First-principles data

PBE run on Cs₃CrSe₃ (space group P6₃/mcm, no. 193) finished: maximum atomic magnetic moment μ_max = 2.80 Bohr magnetons, saturation magnetic polarisation Js = 0.00 T, energy gain of the FM state over the most stable alternative spin configuration = -49 meV per magnetic atom
r2SCAN run on Cu2MnAl Heusler alloy (space group Fm-3m) finished: maximum atomic magnetic moment μ_max = 3.73 Bohr magnetons, saturation magnetic polarisation Js = 0.86 T, Fermi-level spin polarization magnitude = 9 %, energy gain of the FM state over the most stable alternative spin configuration = 95.9 meV per magnetic atom [experimental value: ordered moment 3.7 μB (for Mn, 77 K, neutron diffraction), saturation magnetisation 0.912 T (low temperature, T to 0 K)]
r2SCAN+rVV10 run on K₂CrF₆ (space group I4/mmm, no. 139) (remark: the magnetic order is undecided) finished: maximum atomic magnetic moment μ_max = 1.59 Bohr magnetons, saturation magnetic polarisation Js = 0.18 T, energy gain of the FM state over the most stable alternative spin configuration = 1 meV per magnetic atom
r2SCAN run on LiMn₂Ge (space group Fm3̄m, no. 225) finished: maximum atomic magnetic moment μ_max = 3.69 Bohr magnetons, saturation magnetic polarisation Js = 0.00 T, Fermi-level spin polarization magnitude = 0.0 %, energy gain of the FM state over the most stable alternative spin configuration = -113.2 meV per magnetic atom